Relaxed structures from a DFT study of interstitial Pt in MgAl2O4 (Fd-3m)

They can include metastable forms and reference structures, such as a clean host or a free molecule. Learned potentials proposed many of the starting structures, and made any amorphous part.

A periodic cell (Al52Mg26O104Pt, charge +1, atomic moments summing to 0.9 μB), relaxed in r2SCAN:
183
Lattice="12.1271 4.0424 0 4.0424 0 12.1271 0 -12.1271 4.0424" pbc="T T T"
Mg 9.09 1.028 1.012
O 10.005 -2.162 1.88
O 1.899 -2.113 1.926
O 4.173 0.096 1.898
O 12.225 0.13 1.916
Al 2.019 -4.027 2.016
Al 8.088 -2.028 2.017
Al 6.082 -0.016 1.999
Al 12.115 2.041 2.025
O 3.93 -4.145 2.112
O 6.188 -1.929 2.125
O 7.99 -0.127 2.12
O 10.204 2.154 2.133
Mg 7.062 -5.057 3.032
Mg 3.039 -0.996 3.025
Mg 11.099 -0.996 3.002
O 6.169 -8.2 3.927
O 3.956 -5.955 3.877
O 12.006 -5.953 3.938
O 2.134 -4.152 3.901
O 10.218 -4.146 3.92
O 7.986 -1.929 3.928
O 6.188 -0.129 3.919
O 12.011 2.169 3.922
Al 8.075 -8.075 4.049
Al 2.058 -6.08 3.97
Al 4.03 -4.047 4.032
Al 12.135 -4.045 4.017
Al 6.061 -2.035 4.034
Al 8.086 -0.009 4.03
Al 10.096 2.033 4.035
O 4.179 -10.238 4.139
O 1.908 -8 4.088
Al 10.096 -6.051 4.053
O 5.938 -3.939 4.146
O 4.146 -2.128 4.144
O 12.242 -2.128 4.073
O 9.977 0.113 4.13
O 8.178 1.908 4.15
O 9.986 -7.949 4.166
O 8.187 -6.161 4.156
O 1.925 0.142 4.159
Mg 1.009 -11.113 5.042
Mg 5.043 -7.066 5.023
Mg 5.073 1.003 5.019
Mg 13.183 1.072 4.993
Mg 9.097 -3.046 5.065
O 2.003 -6.191 5.8
O 5.973 -10.236 5.939
O 12.256 -3.895 5.911
O 5.933 -2.142 5.94
Al 12.187 -1.953 5.917
O 9.971 1.927 5.947
Al 4.062 -10.123 6.035
Al 2.034 -8.072 6.014
O 8.186 -7.961 5.961
O 9.989 -6.137 5.973
O 4.111 -3.944 5.952
Al 10.122 0.022 6.032
O 11.972 0.028 6.036
O 8.205 0.096 5.953
O 2.139 -9.995 6.139
O 3.953 -8.215 6.132
Al 10.099 -8.056 6.072
Al 8.069 -6.056 6.065
Al 6.014 -4.058 6.054
Al 4.035 -2.022 6.052
Al 8.077 2.015 6.056
O 12.01 -8.169 6.173
O 6.15 -5.966 6.167
O 7.935 -4.149 6.181
O 2.145 -1.864 6.165
O 10.256 -1.926 6.204
O 3.949 -0.068 6.175
Mg 7.033 -1.005 7.037
Mg 7.067 -9.099 7.064
Mg 2.929 -5.09 7.099
Mg 11.133 -4.983 7.091
O 12.58 -1.56 7.616
O 3.949 -10.017 7.942
O 2.184 -8.221 7.945
Al 2.029 -10.113 8.021
O 10.208 -8.179 7.983
Al 4.067 -8.105 8.016
O 7.913 -5.975 7.98
O 6.111 -4.174 7.973
O 3.959 -1.871 7.964
O 10.26 -0.158 7.977
Al 12.191 0.141 8.006
Al 12.122 -8.067 8.07
Al 6.021 -6.084 8.072
Al 7.98 -4.076 8.088
Al 9.897 -2.011 8.056
Al 4.092 -0.021 8.107
Al 14.184 2.093 8.095
O 5.926 -8.007 8.217
O 4.134 -6.196 8.198
O 12.235 -6.164 8.199
O 9.853 -3.99 8.218
O 8.088 -2.143 8.195
O 5.991 0.089 8.22
O 14.137 0.258 8.202
O 12.255 1.987 8.181
Pt 12.074 -2.825 8.888
Mg 9.052 -7.085 9.081
Mg 5.03 -3.018 9.089
Mg 9.116 0.988 9.097
Mg 14.051 -3.804 9.855
O 12.26 0.147 9.949
O 4.024 -8.011 10.018
O 12.266 -7.957 9.998
O 5.918 -6.219 10.009
O 14.049 -6.043 9.994
O 8.077 -3.961 10.012
O 9.873 -2.175 10.033
O 4.169 0.09 10.03
O 14.041 1.97 10.013
Al 2.052 -12.105 10.099
Al 6.047 -8.116 10.12
Al 12.081 -6.115 10.105
Al 4.064 -6.013 10.117
Al 9.93 -4.107 10.149
Al 7.996 -2.039 10.135
Al 6.071 -0.007 10.131
Al 14.159 0.037 10.086
Al 12.14 2.046 10.109
O 6.155 -10.016 10.234
O 7.953 -8.207 10.216
O 10.172 -5.978 10.22
O 3.945 -4.128 10.235
O 6.136 -1.912 10.236
O 14.31 -1.897 10.238
O 7.978 -0.131 10.214
O 10.227 2.126 10.204
O 11.99 -4.244 10.296
Mg 11.144 -1.038 11.041
Mg 11.11 -9.08 11.086
Mg 7.006 -5.088 11.155
Mg 15.154 3.053 11.15
Mg 3.169 -9.281 11.289
O 7.993 -10.012 12.017
O 6.156 -8.221 12.021
O 14.291 -8.132 12.008
O 11.996 -5.972 12.019
O 3.945 -5.936 12.035
O 10.173 -4.175 12.023
O 7.947 -1.92 12.029
O 6.183 -0.108 12.031
O 14.25 -0.091 12.015
O 12.022 2.141 12.015
Al 8.083 -8.097 12.124
Al 10.09 -6.095 12.137
Al 4.036 -4.02 12.143
O 14.046 -3.952 12.105
Al 6.043 -2.008 12.15
Al 14.151 -1.979 12.132
Al 8.102 -0.015 12.12
Al 10.123 2.006 12.114
Al 6.118 -10.139 12.166
O 9.992 -7.986 12.228
O 8.185 -6.188 12.224
Al 12.077 -4.059 12.174
O 5.936 -3.916 12.249
O 12.232 -2.155 12.23
O 10.023 0.083 12.21
O 4.249 -10.29 12.326
O 4.141 -2.114 12.256
Mg 5.056 -7.078 13.142
Mg 9.08 -3.019 13.14
Mg 13.124 -7.081 13.151
O 8.198 -7.98 14.022
O 9.999 -6.179 14.026
O 12.256 -3.958 14.025
O 5.989 -10.237 14.074
Al 10.102 -8.094 14.147
Al 8.094 -6.056 14.125
Al 14.161 -4.058 14.143
Al 4.072 -10.138 14.196
O 3.927 -8.219 14.225
O 14.267 -5.954 14.239
O 6.184 -5.947 14.22
O 12.008 -8.182 14.267
Mg 7.113 -9.11 15.156

A periodic cell (Al52Mg26O104Pt, charge +3, atomic moments summing to 1 μB), relaxed in r2SCAN with forces of up to 0.13 eV/Å left:
183
Lattice="12.1271 4.0424 0 4.0424 0 12.1271 0 -12.1271 4.0424" pbc="T T T"
Mg 9.095 1.021 1.031
O 1.93 -2.14 1.886
O 9.993 -2.13 1.923
O 4.18 0.109 1.918
O 12.253 0.103 1.893
Al 2.024 -4.042 1.986
Al 8.094 -2.043 2.024
Al 6.071 -0.081 1.994
Al 12.148 2.013 2.007
O 3.938 -4.143 2.098
O 7.959 -0.121 2.139
O 10.248 2.129 2.118
O 6.151 -1.918 2.164
Mg 7.062 -5.074 3.038
Mg 3.023 -1.035 3.02
Mg 11.147 -1.015 3.016
O 3.916 -5.931 3.874
O 12.048 -5.932 3.922
O 2.132 -4.14 3.905
O 10.24 -4.135 3.928
O 6.165 0.044 3.922
O 12.039 2.127 3.92
O 6.251 -8.229 4.005
Al 8.198 -8.078 3.992
Al 2.004 -6.047 3.974
Al 10.154 -6.047 4.023
Al 4.031 -4.024 3.97
Al 12.134 -4.03 4.024
O 7.941 -1.893 3.954
Al 8.16 -0.024 4.05
Al 10.136 2.022 4.022
O 10.06 -7.958 4.135
O 8.246 -6.147 4.134
Al 6.053 -2.024 4.052
O 4.161 -10.225 4.153
O 1.91 -7.966 4.156
O 5.95 -3.925 4.162
O 4.145 -2.136 4.186
O 12.269 -2.113 4.173
O 1.949 0.1 4.169
O 10.035 0.091 4.151
O 8.261 1.884 4.16
Mg 1.002 -11.133 5.028
Mg 9.12 -3.016 5.037
Mg 13.127 1 5.037
Mg 4.881 0.883 5.181
Mg 4.254 -6.318 5.67
O 5.928 -10.13 5.944
O 8.289 -7.911 5.898
O 10.068 -6.153 5.942
Al 3.959 -10.158 6.023
Pt 6.139 -8.081 5.998
O 2.058 -6.167 5.954
Al 8.216 -6.015 6.035
O 4.164 -4.08 5.95
Al 6.101 -3.973 6.042
O 12.253 -3.9 5.963
O 5.923 -2.118 5.96
O 8.214 0.102 5.952
O 10.031 1.907 5.955
Al 1.96 -8.112 6.054
Al 10.166 -8.097 6.064
O 7.971 -4.147 6.147
Al 3.999 -2.062 6.101
Al 12.131 -2.001 6.072
Al 10.131 -0.002 6.065
Al 8.159 2.01 6.066
Al 14.117 4.013 6.095
O 2.117 -10.018 6.191
O 3.867 -8.204 6.187
O 12.054 -8.202 6.174
O 6.194 -6.025 6.161
O 2.11 -1.965 6.206
O 10.232 -1.908 6.171
O 3.867 -0.194 6.245
O 12.045 -0.116 6.192
Mg 11.152 -5.044 7.091
Mg 7.093 -1.007 7.076
Mg 2.894 -4.911 7.224
Mg 6.459 -9.894 7.859
O 7.983 -5.94 7.946
O 6.172 -4.152 7.932
O 4.035 -9.994 7.962
O 2.11 -8.225 7.989
O 10.247 -8.199 7.964
O 3.911 -1.962 7.999
O 12.038 -1.903 7.972
O 10.212 -0.11 7.975
Al 1.998 -10.137 8.108
Al 3.951 -8.084 8.121
Al 12.143 -8.101 8.082
O 5.931 -7.968 8.055
O 4.155 -6.172 8.07
Al 6.107 -6 8.12
Al 8.115 -4.028 8.08
Al 10.115 -2.022 8.08
Al 4.027 -0.025 8.12
Al 12.09 0.021 8.117
Al 14.113 2.039 8.13
O 12.253 -6.188 8.2
O 10.005 -3.932 8.18
O 8.201 -2.139 8.178
O 5.952 0.115 8.164
O 12.206 1.932 8.226
O 13.962 0.167 8.283
Mg 9.102 -7.096 9.058
Mg 5.072 -3.028 9.113
Mg 13.11 -3.036 9.113
Mg 9.093 1.026 9.074
O 6.171 -9.978 10.027
O 4.173 -7.96 9.961
O 12.251 -7.981 9.994
O 5.951 -6.189 9.955
O 14.069 -6.186 9.998
O 8.191 -3.938 9.974
O 9.999 -2.142 9.985
O 4.173 0.116 9.99
O 12.2 0.125 10.028
O 14.021 1.932 10.033
Al 12.122 -6.071 10.109
Al 4.019 -6.041 10.112
Al 10.11 -4.055 10.096
Al 8.096 -2.021 10.091
Al 6.08 0.006 10.099
Al 12.124 2.031 10.114
O 7.958 -8.195 10.192
Al 6.075 -8.066 10.164
O 10.21 -5.966 10.196
O 3.928 -4.163 10.193
O 12.018 -4.167 10.216
O 6.192 -1.9 10.201
O 14.258 -1.912 10.199
O 7.994 -0.101 10.203
Al 14.115 0.023 10.155
O 10.195 2.165 10.216
Mg 3.025 -9.082 11.129
Mg 11.13 -9.087 11.113
Mg 7.089 -5.051 11.109
Mg 11.112 -1.034 11.115
Mg 15.194 3.027 11.11
O 7.95 -10.004 11.973
O 6.161 -8.221 11.995
O 14.241 -8.209 12.048
O 3.936 -5.963 11.995
O 12.015 -5.961 12.011
O 10.214 -4.162 12.004
O 7.994 -1.904 12.003
O 6.191 -0.107 12.011
O 14.258 -0.118 12.028
O 12.028 2.125 12.012
Al 6.063 -10.123 12.135
Al 8.096 -8.084 12.116
Al 10.103 -6.067 12.102
Al 12.123 -4.052 12.129
Al 4.048 -4.042 12.122
Al 6.074 -2.026 12.11
Al 14.142 -2.022 12.136
Al 8.081 -0.013 12.102
Al 10.126 1.972 12.055
O 4.172 -10.22 12.203
O 9.99 -7.981 12.218
O 8.185 -6.187 12.221
O 5.959 -3.938 12.205
O 14.037 -3.923 12.236
O 4.171 -2.139 12.22
O 12.226 -2.137 12.248
O 10.01 0.113 12.257
Mg 5.051 -7.075 13.122
Mg 13.136 -7.055 13.146
Mg 9.103 -3.041 13.111
O 5.974 -10.21 14.026
O 8.2 -7.982 14.022
O 9.995 -6.179 14.022
O 12.231 -3.937 14.049
Al 4.063 -10.093 14.139
Al 10.099 -8.057 14.113
Al 8.09 -6.067 14.128
Al 14.153 -4.041 14.144
O 3.944 -8.182 14.246
O 6.171 -5.955 14.222
O 14.286 -5.945 14.245
O 12 -8.175 14.264
Mg 7.088 -9.077 15.165

A periodic cell (Al52Mg26O104Pt, charge +4), relaxed in r2SCAN with forces of up to 0.16 eV/Å left:
183
Lattice="12.1271 4.0424 0 4.0424 0 12.1271 0 -12.1271 4.0424" pbc="T T T"
Mg 9.063 0.997 1.02
O 1.868 -2.125 1.903
O 10.006 -2.133 1.9
O 4.166 0.09 1.901
O 12.219 0.15 1.942
Al 2.002 -4.034 2.014
Al 8.09 -2.032 2.017
Al 6.069 -0.011 2.013
Al 12.082 2.077 1.989
O 3.889 -4.134 2.101
O 6.176 -1.936 2.132
O 7.975 -0.129 2.14
O 10.185 2.158 2.079
Mg 7.071 -5.055 2.993
Mg 3.038 -1.009 2.999
Mg 11.099 -1.03 3.044
O 6.155 -8.195 3.919
O 11.994 -5.987 3.918
O 3.919 -5.942 3.91
O 10.21 -4.154 3.926
Al 4.063 -4.067 3.922
O 7.977 -1.935 3.937
O 6.16 -0.139 3.933
O 11.932 2.204 3.851
Al 2.006 -6.147 4.011
Al 12.118 -4.071 4.036
Al 6.085 -2.026 4.016
Al 8.074 -0.016 4.041
Al 10.054 2.043 4.016
O 4.159 -10.229 4.144
Al 8.026 -8.051 4.063
O 1.904 -8.02 4.13
Al 10.068 -6.028 4.057
O 2.14 -4.148 4.088
O 5.919 -3.959 4.147
O 4.13 -2.184 4.147
O 12.231 -2.152 4.142
O 9.896 -7.895 4.212
O 8.155 -6.134 4.165
O 1.902 0.061 4.151
O 10.008 0.118 4.153
O 8.178 1.897 4.153
Mg 12.995 1.181 4.913
Mg 1.023 -11.103 5.043
Mg 5.063 0.997 5.042
Mg 5.029 -7.071 5.056
Mg 9.113 -3.032 5.059
O 5.956 -10.231 5.947
O 1.894 -6.245 5.923
O 12.228 -3.971 5.945
O 5.938 -2.158 5.935
O 8.181 0.092 5.95
O 10.006 1.893 5.944
Al 4.047 -10.132 6.05
O 8.146 -7.952 5.978
O 9.96 -6.14 5.972
Al 6.141 -4.067 5.997
Al 12.109 -2.099 6.048
Al 4.074 -1.969 5.985
Al 10.072 0 6.037
O 11.981 -8.168 6.124
Al 2.03 -8.114 6.062
Al 10.052 -8.046 6.084
Al 8.077 -6.06 6.066
O 4.149 -3.942 6.076
Al 8.072 2.004 6.065
O 2.138 -10.014 6.176
O 3.939 -8.215 6.18
O 6.176 -5.957 6.167
O 7.969 -4.129 6.209
O 2.141 -2.033 6.176
O 10.246 -1.887 6.161
O 3.927 -0.147 6.19
O 12.196 -0.106 6.187
Mg 2.208 -4.439 6.252
Mg 7.056 -9.116 7.071
Mg 11.122 -5.074 7.084
Mg 7.059 -1.035 7.082
O 6.071 -4.207 7.934
O 10.212 -0.099 7.939
O 3.929 -10.035 7.972
O 2.143 -8.216 7.977
O 10.178 -8.171 7.964
O 7.964 -5.92 7.996
O 3.926 -2.063 7.972
O 12.026 -1.894 7.97
Al 2.021 -10.13 8.073
Al 4.023 -8.161 8.06
Al 12.091 -8.055 8.06
Al 6.131 -6.147 8.087
Pt 4.09 -4.102 8.083
Al 8.141 -4.027 8.11
Al 10.105 -2.033 8.082
Al 12.03 -0.019 8.096
Al 4.053 0.088 8.063
Al 14.082 2.076 8.082
O 5.919 -7.989 8.189
O 12.246 -6.191 8.197
O 4.204 -6.081 8.247
O 10.019 -3.928 8.185
O 8.203 -2.14 8.181
O 5.928 0.1 8.189
O 14.18 0.105 8.194
O 12.257 1.876 8.2
Mg 9.084 -7.066 9.115
Mg 13.16 -3.031 9.076
Mg 9.092 1.018 9.085
Mg 4.427 -2.212 9.913
O 4.135 -7.992 9.968
O 12.242 -8.015 9.994
O 5.958 -6.207 10.013
O 14.049 -6.208 9.993
O 8.208 -3.933 9.986
O 10.007 -2.124 9.98
O 4.137 -0.078 9.97
O 12.258 0.106 9.97
O 14.144 1.892 9.989
Al 6.069 -8.115 10.114
Al 14.124 -8.082 10.076
Al 12.128 -6.065 10.104
O 3.934 -4.156 10.095
Al 10.132 -4.041 10.101
Al 8.103 -2.028 10.098
Al 6.131 0.013 10.115
Al 12.1 2.041 10.127
O 6.15 -10.011 10.221
O 7.964 -8.215 10.206
Al 4.063 -6.16 10.172
O 10.226 -5.953 10.205
O 12.04 -4.154 10.204
O 6.233 -1.897 10.236
O 14.281 -1.908 10.228
O 8.002 -0.107 10.212
Al 14.082 -0.043 10.176
O 10.224 2.126 10.201
Mg 3.013 -9.106 11.108
Mg 11.086 -9.094 11.121
Mg 7.063 -5.033 11.097
Mg 11.107 -1.027 11.12
Mg 14.974 3.168 11.253
O 7.963 -10.005 12.017
O 6.152 -8.21 12.019
O 14.285 -8.228 12.003
O 12.021 -5.962 12.002
O 3.954 -5.926 12.019
O 10.229 -4.157 12.003
O 8.002 -1.916 12.023
O 6.189 -0.111 12.023
O 14.298 -0.098 12.014
O 12.031 2.135 12.002
Al 6.069 -10.105 12.128
Al 8.074 -8.086 12.116
Al 10.1 -6.064 12.112
Al 12.134 -4.05 12.112
O 4.139 -2.144 12.079
Al 6.135 -2.007 12.148
Al 14.139 -2.048 12.144
Al 8.114 -0.002 12.126
Al 10.1 2.018 12.126
O 9.983 -7.977 12.236
O 8.174 -6.171 12.221
Al 4.047 -4.067 12.235
O 5.924 -3.926 12.242
O 14.055 -3.934 12.233
O 12.252 -2.125 12.228
O 10.017 0.11 12.231
O 4.129 -10.22 12.261
Mg 13.127 -7.062 13.123
Mg 9.12 -3.043 13.115
Mg 5.058 -7.09 13.153
O 5.917 -10.255 14.044
O 8.168 -7.977 14.026
O 9.975 -6.169 14.024
O 12.245 -3.935 14.021
Al 10.087 -8.082 14.139
Al 8.071 -6.082 14.113
Al 14.147 -4.049 14.144
Al 4.026 -10.093 14.165
O 12.03 -8.2 14.249
O 3.929 -8.206 14.257
O 14.259 -5.978 14.256
O 6.139 -5.918 14.272
Mg 7.079 -9.13 15.146

A periodic cell (Al24Mg12O48Pt, charge +2), relaxed in r2SCAN with forces of up to 0.17 eV/Å left:
85
Lattice="-8.0847 -4.0424 4.0424 -4.0424 4.0424 8.0847 -4.0424 8.0847 -4.0424" pbc="T T T"
Al -4.043 6.111 -2.016
O -6.081 6.224 -1.926
Al -2.025 2.058 -0.064
O -9.991 3.981 -0.071
O -4.203 6.232 -0.126
O -6.064 8.012 -0.144
O -3.941 1.968 -0.015
Al -6.044 6.06 0.001
Al -8.111 4.042 0.053
O -6.209 4.221 0.12
O -7.979 6.087 0.157
Mg -7.053 0.998 1.001
Mg -11.115 5.119 1.008
O -3.937 0.142 1.623
O -2.173 1.924 1.839
Mg -6.418 8.535 1.787
Al -2.027 0.056 1.863
O -10.211 1.945 1.936
Al -4.088 2.049 1.882
O -7.971 4.209 1.935
O -6.188 6.077 1.932
Al -10.071 0.039 2.037
Al -6.065 4.063 2.03
O -8.178 -0.094 2.12
O -5.988 2.173 2.086
O -12.284 3.976 2.127
O -4.173 3.953 2.105
Al -10.114 8.097 2.106
Al -8.109 6.063 2.165
O -9.989 6.18 2.178
Mg -4.502 -1.598 2.29
O -8.183 7.951 2.4
Mg -9.09 3.058 3.058
Mg -4.972 6.988 3.174
O -4.223 2.097 3.826
O -8.196 -1.888 3.918
O -9.987 -0.084 3.918
O -5.949 3.946 3.928
Al -8.083 -0.011 4.029
Pt -4.098 0.091 4.047
Al -6.132 2.08 4.031
Al -4.024 4.011 4.041
Al -12.135 4.096 4.012
O -9.995 7.913 3.996
O -7.983 1.895 4.143
Al -10.124 6.045 4.077
O -8.216 6.117 4.051
O -6.159 8.243 4.107
O -6.118 0.169 4.227
O -10.274 4.142 4.174
O -12.044 5.981 4.168
Al -8.106 8.068 4.182
O -7.987 10.02 4.214
Mg -11.061 9.044 4.945
Mg -11.14 1.013 5.006
Mg -7.041 5.027 5.106
O -3.943 4.132 5.94
O -12.226 4.18 5.932
O -7.975 0.091 5.957
O -6.209 1.916 5.991
Al -10.148 4.022 6.05
O -10.279 5.936 5.98
O -7.973 8.241 6.007
Al -8.113 1.987 6.051
O -10.03 2.111 6.15
O -8.234 3.891 6.115
Al -12.134 6.131 6.086
O -5.932 6.224 6.125
O -14.011 6.256 6.232
O -12.245 8.145 6.216
Mg -9.144 -1.042 7.047
Mg -5.013 2.998 7.043
Mg -9.16 7.113 7.052
O -10.053 3.915 7.901
Al -8.09 4.096 7.928
Al -10.146 1.987 8.04
O -8.237 2.124 8.023
O -12.223 6.223 7.993
O -6.147 4.191 8.062
Al -14.149 6.142 8.149
O -10.222 0.077 8.181
O -11.996 1.846 8.213
O -10.26 1.885 9.962
Al -10.16 0.001 10.101
Al -12.115 2.022 10.113

A periodic cell (Al24Mg12O48Pt), relaxed in r2SCAN with forces of up to 0.40 eV/Å left:
85
Lattice="-8.0847 -4.0424 4.0424 -4.0424 4.0424 8.0847 -4.0424 8.0847 -4.0424" pbc="T T T"
Al -4.199 6.141 -1.946
O -6.063 6.22 -1.894
O -9.976 3.911 -0.116
O -6.099 8.044 -0.082
Al -2.001 2.002 0
Al -8.08 4.09 -0.012
Al -6.187 6.135 0.035
O -4.384 6.234 0.015
O -3.953 1.915 0.071
O -6.179 4.22 0.086
O -8.036 5.985 0.135
Mg -11.068 4.952 1.131
Mg -7.142 9.146 1.063
O -9.727 1.625 1.68
O -4.013 0.137 1.874
O -2.204 1.95 1.888
O -7.882 4.211 1.881
O -6.221 6.011 1.939
Al -2.143 0.054 2.042
Al -4.079 2.052 1.961
Al -6.005 4.157 1.982
O -8.042 -0.18 2.147
O -6.059 2.128 2.09
O -4.152 3.96 2.065
Al -8.114 6.072 2.081
Al -10.086 8.089 2.069
O -12.468 4.07 2.169
O -10.005 6.203 2.2
O -8.206 8.002 2.187
Mg -8.048 2.399 2.4
Mg -5.076 -1.018 3.017
Pt -10.194 2.98 2.993
Mg -5.039 7.04 3.018
O -9.928 -0.163 3.909
O -4.156 2.144 3.881
O -5.923 3.927 3.903
O -8.144 -1.984 3.96
Al -4.025 4.049 4.013
O -8.209 6.209 3.992
O -9.975 8.025 3.995
Al -8.012 -0.08 4.083
Al -5.982 1.997 4.128
Al -12.289 4.13 4.112
Al -10.122 6.154 4.11
Al -8.061 8.102 4.084
O -6.193 8.111 4.101
O -6.096 0.084 4.206
O -7.834 1.828 4.195
O -12.075 6.027 4.204
O -7.924 10.039 4.25
O -10.292 4.369 4.334
Mg -11.079 1.089 4.902
Mg -7.078 5.025 5.018
Mg -11.15 9.106 5.06
O -3.913 4.115 5.942
O -7.941 0.091 5.979
O -6.112 1.915 6.005
Al -8.071 2.011 6.042
O -12.045 4.198 6.023
O -10.214 6.021 6.026
Al -6.01 7.983 6.034
O -7.918 8.283 6.018
O -9.985 2.109 6.149
O -8.173 3.913 6.15
Al -10.094 4.049 6.084
Al -12.095 6.101 6.09
Al -14.133 8.068 6.064
O -5.908 6.126 6.158
O -14.026 6.167 6.189
O -12.241 7.995 6.183
Mg -9.116 -1.022 7.036
Mg -5.021 3.051 7.138
Mg -9.08 7.144 7.087
O -8.174 2.11 7.945
O -9.934 3.855 7.918
Al -10.072 1.963 8.043
Al -8.064 4.031 8.037
Al -14.109 6.027 8.04
O -12.138 6.199 7.984
O -10.216 0.081 8.179
O -11.988 1.899 8.188
O -6.203 4.157 8.193
Mg -11.043 4.884 8.925
O -10.179 1.872 9.966
Al -12.072 1.968 10.123

A periodic cell (Al24Mg12O48Pt, charge +4), relaxed in HSE06:
85
Lattice="-8.0847 -4.0424 4.0424 -4.0424 4.0424 8.0847 -4.0424 8.0847 -4.0424" pbc="T T T"
Al -2.039 4.025 -1.991
Al -4.06 6.076 -1.976
O -5.977 6.212 -1.864
O -9.993 3.976 -0.053
O -4.198 6.237 -0.072
Al -2.07 1.994 0.008
Al -8.096 4.034 0.036
Al -6.061 6.053 0.009
O -6.127 8.057 -0.008
O -3.995 1.834 0.142
O -6.194 4.209 0.148
O -7.983 6.116 0.156
Mg -7.089 0.995 1.033
Mg -11.165 5.046 1.037
O -10.235 1.891 1.935
O -2.18 1.887 1.9
O -7.963 4.19 1.937
O -6.17 6.08 1.944
O -8.11 8.022 1.95
Mg -6.166 8.433 1.935
Al -2.023 0.007 1.998
Al -4.08 2.073 1.982
Al -6.058 4.057 2.037
O -8.225 -0.15 2.131
O -5.978 2.151 2.125
Al -8.063 6.017 2.074
O -3.961 0.108 2.237
O -4.174 3.928 2.155
O -12.286 3.964 2.192
O -9.964 6.113 2.189
Mg -5.188 -1.287 2.896
Mg -9.109 3.032 3.033
Mg -4.919 6.895 3.215
O -10.065 -0.136 3.945
O -5.973 3.945 3.932
O -8.187 6.237 3.938
O -8.214 -1.906 3.955
Al -8.225 -0.02 4.003
Al -6.155 2.107 3.984
O -4.19 2.078 3.953
O -9.983 7.967 4.012
O -5.957 0.139 4.083
Al -3.886 0.349 4.122
O -8.001 1.844 4.12
Al -4.029 3.97 4.101
Al -12.083 4.069 4.056
Al -10.101 6.027 4.121
O -6.188 8.191 4.051
O -10.224 4.138 4.202
O -11.997 5.954 4.197
Al -8.086 8.097 4.189
O -7.995 9.976 4.203
Mg -11.166 1.011 5.056
Mg -7.101 5.05 5.064
Mg -11.14 9.13 5.09
O -8.047 0.099 5.927
O -6.259 1.981 5.908
Al -8.174 2.037 6.044
O -3.974 4.079 5.997
O -12.164 4.155 5.995
O -10.232 5.929 6.007
O -7.981 8.187 6.015
Pt -6.073 0.01 6.066
O -8.245 3.915 6.146
Al -10.151 4.023 6.108
Al -12.099 6.146 6.121
Al -14.195 8.022 6.072
O -10.049 2.117 6.184
O -5.988 6.156 6.19
O -12.235 8.028 6.232
O -14.004 6.21 6.258
Mg -9.145 -1.095 7.115
Mg -5.076 2.995 7.112
Mg -9.129 7.067 7.135
O -8.222 2.121 7.98
O -10.025 3.881 8.007
Al -8.131 4.013 8.001
O -12.228 6.202 8.032
Al -10.123 1.932 8.085
O -10.225 0.033 8.208
O -6.259 4.107 8.228
Al -14.142 6.137 8.16
O -11.993 1.779 8.267
O -10.311 1.788 9.953
Al -12.177 1.937 10.137

A periodic cell (Al24Mg12O48Pt, charge +3, net moment 1 μB), relaxed in HSE06 with forces of up to 0.20 eV/Å left:
85
Lattice="-8.0847 -4.0424 4.0424 -4.0424 4.0424 8.0847 -4.0424 8.0847 -4.0424" pbc="T T T"
Al -4.038 6.018 -1.989
Al -6.012 8.026 -2.001
O -5.921 6.133 -1.896
O -9.985 4.104 -0.163
Al -8.013 4.029 -0.052
O -4.113 6.143 -0.088
O -5.925 7.941 -0.092
Al -1.953 1.985 -0.031
Al -6.029 6.051 -0.002
O -3.825 1.892 0.07
O -6.125 4.13 0.123
O -7.902 5.892 0.163
Mg -7.068 9.049 0.974
Mg -11.271 4.925 1.095
Mg -7.828 1.769 1.627
O -3.802 0.136 1.828
Pt -5.952 -0.009 1.918
O -10.07 1.907 1.892
O -1.996 1.89 1.873
O -7.914 3.963 1.907
O -6.149 5.938 1.945
O -9.972 6.173 1.944
Al -3.87 2.032 1.974
Al -5.982 4.094 1.993
Al -8.022 6.057 2.038
O -8.214 -0.118 2.093
O -5.876 2.011 2.089
O -4.104 3.895 2.093
O -8.193 7.968 2.13
Al -10.069 8.087 2.078
O -12.223 3.843 2.21
Mg -5.009 7.09 3.047
Mg -9.195 3.145 3.165
Mg -5.653 -1.826 3.789
O -8.042 -1.911 3.865
O -9.957 -0.149 3.91
O -4.087 2.127 3.883
O -5.9 3.906 3.878
O -8.22 6.136 3.896
O -9.989 7.953 3.925
Al -8.118 -0.009 4.033
O -6.146 0.1 3.957
O -7.921 1.9 4.006
Al -5.966 2.054 4.044
Al -3.98 4.028 3.994
Al -8.068 8.073 4.038
Al -12.138 4.025 4.098
Al -10.111 6.08 4.096
O -6.182 8.173 4.145
O -10.249 4.218 4.197
O -11.998 5.957 4.155
O -7.936 10.002 4.179
Mg -11.075 0.988 5.034
Mg -7.039 5.046 4.996
Mg -11.101 9.105 5.066
O -7.903 0.115 5.877
O -6.119 1.877 5.879
O -3.865 4.152 5.903
Al -8.034 2.029 6.013
O -11.987 4.161 5.984
O -10.197 5.966 5.983
Al -14.111 7.999 6.002
Al -6.093 8.038 6.039
O -7.948 8.181 5.954
O -9.939 2.149 6.114
O -8.152 3.923 6.12
Al -10.09 4.083 6.079
Al -12.105 6.052 6.066
O -5.911 6.141 6.141
O -12.233 7.972 6.147
O -14.055 6.158 6.163
Mg -4.976 2.995 7.021
Mg -9.015 -1.005 7.054
Mg -9.055 7.041 7.106
O -8.11 2.1 7.895
O -12.287 6.211 7.928
Al -10.028 1.96 7.971
O -9.853 3.876 8.016
Al -7.915 4.019 8.001
Al -14.165 6.038 8.035
O -11.952 1.885 8.141
O -10.15 0.111 8.166
O -6.041 4.131 8.161
O -10.185 2.011 9.935
Al -12.155 1.976 10.013
